compound	symmetry	experimental value	functional	remark	atomic volume [Å³/atom]
Ca2 Ge3 O10 Si1	P-1	-	rigid-ion Morse (force field)	-	11.5
tetragonal rutile stannic oxide	-	volume 11.92 Å³/atom (diffraction)	DFT (LDA)	-	11.7
CaPdO3	P63mc	-	DFT-PBEsol	-	13.3
Fe2 Mn1 Pt1	I4/mmm	-	DFT-PBEsol	not the ground state	12.8
Li1 Na2 Pb1	F-43m	-	r2SCAN+rVV10	-	24.8
La1 N1 P1 Zn1	R3m	-	DFT-HSE06	-	20.0
Cu1 V2	P2_1/m	-	DFT-PBEsol	-	12.4
Ir3Mg	Cmmm	-	DFT-HSE06	-	14.2